Simulation summary

r2SCAN predicts that monoclinic Ca2Mn2O2SSe in Cm, monoclinic has a mean atomic volume of 18.8 Å3/atom.

r2SCAN predicts that orthorhombic B4Fe2V in Immm, orthorhombic has a mean atomic volume of 8.0 Å3/atom.

r2SCAN predicts that tetragonal FeGaIr2 in P4/mmm, tetragonal has a mean atomic volume of 13.7 Å3/atom.

r2SCAN+U+rVV10 gives monoclinic CoCl2·4H2O in P21/c, monoclinic a mean atomic volume of 9.7 Å3/atom.

r2SCAN gives orthorhombic rubidium metatitanate (Rb2TiO3) in Cmcm, orthorhombic a mean atomic volume of 17.4 Å3/atom.

In the lab, SmTl (P4/mmm) shows a volume of 27.63 Å³/atom (diffraction). r2SCAN predicts that tetragonal SmTl in P4/mmm, tetragonal has a mean atomic volume of 28.1 Å3/atom.

r2SCAN predicts that AgZn4Al in C2/c has a mean atomic volume of 15.4 Å3/atom.

r2SCAN+rVV10 gives orthorhombic Ag2Cl4RbTl in I222, orthorhombic a mean atomic volume of 27.5 Å3/atom.

r2SCAN+rVV10 gives triclinic C28H32N6 in P-1, triclinic a mean atomic volume of 9.0 Å3/atom.

r2SCAN+rVV10 gives rhombohedral EuRaTe2 in R-3m, rhombohedral a mean atomic volume of 40.5 Å3/atom.

r2SCAN predicts that monoclinic Ga2Pd8Se in C2/m, monoclinic has a mean atomic volume of 15.3 Å3/atom.

r2SCAN gives tetragonal B2EuN2Rh2Y in P4mm, tetragonal a mean atomic volume of 13.1 Å3/atom.